DFT results

| Formula | Space group | System | Method | Remark | Result | measured |
|---|---|---|---|---|---|---|
| Pd₄CdMgCa₄ | C2/m | - | HSE06 | - | calculated band gap 0.00 eV | - |
| AuCrSe₄ | P2/m | - | SevenNet-0 (machine-learned potential) | - | volume 23.7 Å³ per atom | - |
| Al₄CdAs₄Se | R3m | - | SCAN | - | hole mass (harmonic mean over directions) 0.290 m_e | - |
| Bi₂Se₅ | C2/m | - | LDA | - | density of states within about 0.2 eV of the Fermi level 0.083 states/eV per atom | - |
| BiIn₂Te | R3̄m | - | PBEsol | - | elastic constant C13 40.19 GPa; elastic constant C33 69.65 GPa; elastic constant C44 30.78 GPa; Poisson's ratio (Hill average) 0.320; longitudinal speed of sound in a polycrystal 3.094 km/s; transverse speed of sound in a polycrystal 1.591 km/s | - |
| PdPt₃Si₂ | C222 | - | AM05 | - | density of states within about 0.2 eV of the Fermi level 0.304 states/eV per atom | - |
| AgK₅O₂S | P4/mmm | - | HSE06 | - | lowest optical phonon at the zone centre (negative if imaginary) 55.01 cm⁻¹ | - |
| ZrCu₄S₄ | I4̄2m | +1.6% biaxial (110) strain at constant perpendicular cell length | PBEsol | - | lowest optical phonon at the zone centre (negative if imaginary) 62.24 cm⁻¹; mean electronic relative permittivity 9.027; long-wavelength refractive index (mean over directions) 3.005 | - |
| AuPtTi | I4mm | - | MACE-MPA-0 (machine-learned potential) | - | volume 16.5 Å³ per atom | - |
| ScHgZnAl | F-43m | - | rSCAN | - | formation energy -0.23 eV per atom | - |
| CsKRbIrH6 | F-43m | - | B1WC | - | volume 16.2 Å³ per atom | - |
| Sn₂Al₃CuZr₃ | P6̄2m | - | PBEsol | without LO-TO splitting | highest zone-center phonon 311 cm⁻¹ | - |
| CdSe | P3₁21 | - | HISS | doubtful | volume 25.3 Å³ per atom | CdSe (P63mc): volume = 28.05 Å³/atom (diffraction) |
| Ga₄ScLa | P6/mmm | - | SevenNet-0 (machine-learned potential) | - | formation energy -0.62 eV per atom | - |
| AlNb₂Zr | P4/mmm | - | optB88-vdW | - | volume 18.7 Å³ per atom | - |
| Nb₃TiB₄ | Pmm2 | - | GAM | - | formation energy -0.99 eV per atom | - |